DFT results

When Ni₅SiAs in P4/mmm ([001] axis strained uniaxially by +0.5%) is calculated with HSE03, the calculated band gap is 0.00 eV.
Experiment gives unstrained BaMoO4 (scheelite, I41/a) an optical gap of 4.5 eV (powder, ball-milled 5 h at 500 rpm, crystallite size 24 nm, UV-Vis absorption). When scheelite-type barium molybdate in I4₁/a (+1.5% biaxial (001) strain at constant perpendicular cell length) is calculated with HSE06 hybrid DFT, the calculated band gap is 5.56 eV.
When TaZr₂MoP₄ in Pmm2 (in the unit cell of TaNb₂MoP₄) is calculated with DFT-LDA, the calculated band gap is 0.00 eV.
When Lu₃InC₂F₄ in Cm is calculated with LC-ωPBE, the calculated band gap is 7.05 eV.
We ran HSE12s+SOC on Ta4Ru3 in P6/mmm and found that its calculated band gap is 0.00 eV.
We ran DFT (PBEsol) on LuLiSSe in R-3m and found that its calculated band gap is 1.99 eV.
We ran HSE03 on TaIrAl in I4mm and found that its calculated band gap is 0.00 eV.
When strontium pyrophosphate in C2/m (under +3.38% shear between [001] and [010]) is calculated with HSE06 hybrid DFT, the calculated band gap is 6.73 eV.
We ran optB88-vdW on Ta₂AuZn in Cmm2 and found that its calculated band gap is 0.00 eV.
When CaHgF₄ in P4/nmm (superlattice with a 2 + 2 repeat) is calculated with DSH, the calculated band gap is 6.51 eV.
When ordered Hg₀.₅Zn₀.₅Te in P4̄m2 (biaxial ε∥ = -1.5%, (001) plane) is calculated with AM05 (remark: doubtful: the gap is so narrow that the bands may be crossed or inverted), the calculated band gap is 0.03 eV.
When Sc3C in R-3m is calculated with HSE06 hybrid DFT, the calculated band gap is 0.00 eV.
When Cd₂HgBe₂S₅ in R3m is calculated with RS-DDH, the calculated band gap is 2.21 eV.
When RbAgO₂ in C2/c is calculated with HSE06 hybrid DFT, the calculated band gap is 2.89 eV.
We ran AM05 on Ba₂YAsO₆ in Fm3̄m and found that its calculated band gap is 3.27 eV.
Experiment gives unstrained Rh (Fm-3m) a band gap of 0 eV (a metal, no gap). We ran HSE06 hybrid DFT on Rh in P63/mmc (+2% biaxial strain in the (0001) plane, other dimensions held) and found that its calculated band gap is 0.00 eV.
When Ga5NPAs3 in Cm is calculated with GW (G0W0 from HSE06), the calculated band gap is 1.01 eV.
We ran M06-SX on Al₂S₂Se in Imm2 and found that its calculated band gap is 2.38 eV.
When Au4CuSi in P4/mmm is calculated with HISS, the calculated band gap is 0.00 eV.
Experiment gives unstrained CuAl (body-centered orthorhombic) a band gap of 0 eV (metallic, no gap). When CuAl in Pmmm (in the unit cell of PtAl) is calculated with HSE06 hybrid DFT, the calculated band gap is 0.00 eV.
When SbO₂At in Cmcm (biaxial ε∥ = -1%, (001) plane) is calculated with HSE06+D3(BJ), the calculated band gap is 0.00 eV.
We ran DFT (PBEsol) on SrZn2Cl5F in Cm and found that its calculated band gap is 4.22 eV.
We ran DFT (PBEsol) on Ca₅Ag in P4/mmm and found that its calculated band gap is 0.00 eV.
When IrPtAl4 in C2/m is calculated with r²SCAN+SOC, the calculated band gap is 0.00 eV.
We ran SCAN0 on ordered InGaS₂.₅Se₀.₅ in C2 (-4.5% [100] uniaxial strain, lateral dimensions fixed) and found that its calculated band gap is 2.27 eV.
When HfSnO4 in Cmmm (-0.5% biaxial strain in the (001) plane) is calculated with r2SCAN meta-GGA, the calculated band gap is 3.10 eV.
We ran DFT (PBEsol) on GaAl₂BAs₄ in P3m1 (in the unit cell of GaAl₂BP₄) and found that its calculated band gap is 0.26 eV.
When Ba₂MnO₃ in Immm (in the unit cell of Sr₂MnO₃) is calculated with r2SCAN meta-GGA, the calculated band gap is 0.00 eV.
We ran AM05 on In₂Al₅As₅Sb₂ in R3m and found that its calculated band gap is 0.41 eV.
When NaTlAg2Te2 in P-3m1 (on the lattice of NaTlAu2Te2) is calculated with HSE06 hybrid DFT, the calculated band gap is 1.07 eV.
When ScPdIn₅ in P4/mmm is calculated with HSE06 hybrid DFT, the calculated band gap is 0.00 eV.
We ran AK13 on GeSi5 in Imm2 and found that its calculated band gap is 1.51 eV.